Simulation summary

Q: What does G₀W₀@r2SCAN (with r2SCAN's spin-orbit coupling added) give for ordered In0.5Ga1.5O3 (Cm, monoclinic)?
A: The theoretical minimum direct band gap (G0W0+SOC) is 4.17 eV and the theoretical minimum direct gap minus fundamental gap from G0W0 with spin-orbit coupling is 0.28 eV.

Task: estimate the B3LYP result for Ca1 O24 Pb7 Ti8 (P4mm, tetragonal).
Answer: volume per atom 14.2 A^3/atom

Task: estimate the r2SCANh result for Mo11 O48 Te1 Zn12 (C2, monoclinic).
Answer: theoretical E_gap 3.47 eV

Q: What does r2SCANh give for Bi23 Ge2 O40 Sc1 (P1, triclinic)?
A: The theoretical E_g (with SOC) is 3.36 eV, the D_calc is 8.91 g/cm3 and the energy relative to competing phases is 16 meV atom⁻¹.

Task: estimate the HSEsol result for FeIn31O32 (I4mm) (remark: the magnetic order is undecided).
Answer: magnetic moment 0.08 Bohr magnetons per atom

Task: estimate the the study of a defect (r2SCAN, against HSE06's band edges) result for the point defect Fe_Ga in α-gallium mononitride.
Answer: ΔH_f of the defect at E_F = E_VBM + E_g/2 in its most favorable growth limit 1.39 eV

Q: What does r2SCAN+rVV10 give for Ta2 Te3 (P6_3/mmc, hexagonal) (spin-unpolarized)?
A: The D_calc is 9.98 g/cm3, the E_coh is 5.05 eV atom⁻¹ and the N(E_F) is 0.348 per eV per atom.

Q: What does HSE06, as a correction to r2SCAN give for a (221) slab of Cd1 Cu2 Ge1 S1 Se3 (Cm, monoclinic)?
A: The HSE06 ionization potential is 5.76 eV and the EA (HSE06) is 4.68 eV.

Task: estimate the r2SCAN result for Ni1 O6 Sr2 Ta1 (I4/m, tetragonal).
Answer: D_calc 7.07 g/cm3, energy relative to competing phases 28 meV atom⁻¹, E_coh 6.07 eV atom⁻¹ and N(E_F) 0.09 per eV per atom

Q: What does r2SCAN give for Hg4Te3Se (P-43m)?
A: The theoretical E_gap is 0.00 eV.

Task: estimate the PBEsol result for a (011) slab of Ga3 Pd1 Sr1 (Cmcm, orthorhombic).
Answer: WF 3.80 eV

Task: estimate the HSE06 result for Ti(CO3)2 (titanium(IV) carbonate) (P2_1/c, monoclinic).
Answer: theoretical E_gap 3.55 eV

Task: estimate the r2SCAN+U result for the point defect V_Mn[0] in F4 Li2 Mn1 (C2/c, monoclinic).
Answer: total magnetic moment difference (cell with one vacancy minus perfect cell) -7 μ_B

Task: estimate the HSE06 result for 2H-AgInO2 (P63/mmc).
Answer: theoretical smallest direct gap 2.57 eV and theoretical E_g (with SOC) 1.66 eV
Experimentally, AgInO2 (3-layer polytype, R-3m) has a smallest direct gap of 3.0 eV (powder, diffuse reflectance). Experimentally, AgInO2 (R-3m) has a band gap of 2.0 eV.

Task: estimate the rev-vdW-DF2 result for Ge1 Hf1 Te4 (Cmc2_1, orthorhombic).
Answer: D_calc 7.17 g/cm3 and energy relative to competing phases -5 meV atom⁻¹
In the lab, it shows a density of 7.35 g/cm³ (orthorhombic, 113 K, X-ray density).

Q: What does r2SCAN+rVV10 give for In3GaTe4 (I-42m)?
A: The formation enthalpy is -0.36 eV atom⁻¹.